Formula; Space group; Case; Theory; Remark; Average volume per atom [A^3/atom]; expt.
Cr3N2; #166; -; hybrid DFT (HSE06); doubtful; 10.6; -
RuIr2Si2; #164; -; DFT (r2SCAN); -; 14.0; -
Cd3Au3Ag2; C2/m; -; DFT (PBEsol); doubtful: two programs disagree under PBEsol; 17.8; -
Tl3ClBr2; #71; -; SevenNet-l3i5 (machine-learned potential); -; 37.3; -
ordered CdS0.6Te0.4; #160; -; Stillinger-Weber (force field); -; 28.2; -
CaPd2AgZn2; #164; -; hybrid DFT (HSE06); -; 18.6; -
La4CuGa; #123; -; BEEF-vdW; -; 30.0; -
ordered AlP0.75As0.25; #160; -; LAK; -; 21.4; -
Nb2FePtSn2; #122; -3% (100) biaxial strain; hybrid DFT (HSE06); -; 18.0; -
V5Pd; #123; -; hybrid DFT (HSE06); -; 13.3; -
LiBaSb; #194; -; DFT (PBEsol); -; 30.7; volume = 31.22 Å³/atom (293 K, diffraction)
Cs2TeO4; #139; -; hybrid DFT (HSE06); -; 18.8; -
MgAg2Cu; #139; -2.4% (110) biaxial strain; PET-OMAD-S (machine-learned potential); -; 15.2; -
SrMg2As2O8; #148; -; SevenNet-l3i5 (machine-learned potential); -; 12.7; -
MgGeN2; #122; external pressure of 3 GPa; DFT (r2SCAN); -; 11.5; -
Ti3MoIr2; #65; -1% (001) biaxial strain; r2SCAN+SOC; -; 14.8; -